orthorhombic Pb3S2Se(100) surface (space group Immm, No. 71), slab thickness = 8.4 Å
functional: PBEsol
electron affinity: 3.46 eV

monoclinic Cd3HgS3Se (space group Cm, No. 8)
functional: PBEsol
bulk modulus: 58 GPa

monoclinic AlInV2O8 (space group C2/m, No. 12)
functional: LDA+U
energy of mixing from InVO4 and AlVO4 in the Cmcm structure: -3.934 meV/atom

tetragonal Ta5GaSi2 (space group I4/mcm, No. 140), Si_Ga⁰, 32-atom supercell
functional: r2SCAN
mean outward shift of the defect site's first shell of neighbours: -0.024 Å
largest shift of a host atom: 0.032 Å

hexagonal IrB3 (space group P63/mmc, No. 194)
functional: PBEsol
volume: 8.4 Å³/atom

rhombohedral ScHf4N5 (space group R-3m, No. 166), V_Hf⁰ (site 1 of 2), 30-atom supercell
functional: r2SCAN
density of states within about 0.4 eV of the Fermi level: 0.225 states/eV per atom

palmierite-type Ba3Nb2O8, Ca_Ba (6-fold site), site fraction 1/12
functional: r2SCAN
substitution energy: 0.55 eV

tetragonal ScNi9Ge2 (space group P4/mmm, No. 123), Si_Ge, site fraction 1/8
functional: r2SCAN+rVV10
substitution energy: -0.71 eV

GaAl3As4 (space group Cm)
functional: r2SCAN
lattice constant a: 26.30 Å
lattice constant b: 4.017 Å
lattice constant c: 6.951 Å

monoclinic NbPt2Pd6(001) surface (space group C2/m, No. 12), slab thickness = 17.7 Å
functional: HSE06
remark: doubtful: it includes the strain energy of another functional's geometry
surface energy: 1.46 J/m2

tetragonal LiYB4H16 (space group P-42m, No. 111), F_i⁰, 44-atom supercell
functional: rev-vdW-DF2
net spin moment of the cell: 0.988 μB
largest spin moment on one atom: 0.049 μB

Sc2Ga3AlN6 (space group C2/m), (100) surface, 4.5 Å film
functional: r2SCAN
electron affinity: 2.77 eV

LaRuPbSi (space group P21/m)
functional: SG4
density of states within about 0.4 eV of the Fermi level: 0.463 states/eV per atom

tetragonal Ba2In4GeSn3 (space group P-4m2, No. 115), In_Sn⁰ (5-fold site), 30-atom supercell
functional: HISS
density of states within about 0.4 eV of the Fermi level: 0.265 states/eV per atom

monoclinic RhTeCl (space group C2/m, No. 12), two-dimensional structure, number of layers: 2
functional: HSE06+D3(BJ)
computed smallest direct gap: 1.959 eV
observed: bulk RhTeCl (C2/m): band gap = 0.7 eV (295 K, transmission EELS excitation onset)

monoclinic In4NP2As (space group Pm, No. 6), Si_As, site fraction 1/4
functional: r2SCAN
lattice constant a: 6.993 Å
lattice constant b: 4.027 Å
lattice constant c: 7.073 Å
mean distance from the doped site to its 4 nearest neighbours: 2.549 Å
change in volume per atom: -0.261 %